PrAu2In4 (Pnma): theory against experiment

Volume. Calculations give 23.2 Å³/atom with DFT (r2SCAN). Measurements give 22.42 Å³/atom (293 K, diffraction).